Simulation summary

1. Pb3WO5BrCl (Cmcm), -3% (010) biaxial strain: r²SCAN+SOC volume 18.8 Å³ per atom
2. ordered Sn0.25Si0.25Ge0.5 (R3m), -1% (10-10) biaxial strain: PET-OMAD-S (machine-learned potential) volume 24.4 Å³ per atom
3. chalcopyrite AgInS2, +1% (110) biaxial strain: PBEsol volume 24.0 Å³ per atom [observed: unstrained AgInS2 (I-42d): volume = 24.16 Å³/atom (diffraction)]
4. L10 NiFe, under uniaxial strain of +0.75% in the [001] direction: EAM (force field) volume 10.3 Å³ per atom [observed: unstrained NiFe (P4/mmm): volume = 11.49 Å³/atom (diffraction)]
5. ordered Ge0.25Si0.75 (Fmm2), under uniaxial strain of -1% in the [001] direction: GFN1-xTB (tight binding) volume 23.6 Å³ per atom
6. Li7Pb2 (Cmmm): r2SCAN volume 18.5 Å³ per atom [observed: Li7Pb2 (P-3m1): volume = 18.66 Å³/atom (diffraction)]
7. ordered Nb3Al0.5In0.5 (Pm-3): PET-OMat-S (machine-learned potential) volume 18.3 Å³ per atom
8. matlockite (PbFCl) (P4/nmm): PBE volume 21.3 Å³ per atom [observed: volume = 20.31 Å³/atom (diffraction)]
9. Ga4PbSi (R3m): PBEsol volume 20.8 Å³ per atom
10. ordered Sn0.5Ge0.5O2 (Cmmm), +0.5% (001) biaxial strain: PBEsol volume 10.9 Å³ per atom
11. BaSrHf2O6 (Pmm2), +3% biaxial strain in the (100) plane: SevenNet-l3i5+D3(BJ) (machine-learned potential) volume 14.9 Å³ per atom
12. Heusler Co2MnGa (Fm-3m): r2SCAN volume 11.4 Å³ per atom
13. CuCo2CrO4 (C2/m), +1% (001) biaxial strain: PET-OMat-S (machine-learned potential) volume 10.6 Å³ per atom
14. SrHfO3 (P63/mmc): r2SCAN volume 14.5 Å³ per atom
15. SnSi3C2Ge2 (Pmm2), +2.4% (001) biaxial strain: MACE-MPA-0 (machine-learned potential) (remark: doubtful: it relaxed to a cell whose proportions differ from the given one's by over 8%) volume 17.0 Å³ per atom
16. 24R-SiC, pressure: 6 GPa: SevenNet-l3i5 (machine-learned potential) volume 10.2 Å³ per atom [observed: SiC (24-layer polytype, R3m) at ambient pressure: volume = 10.37 Å³/atom (diffraction)]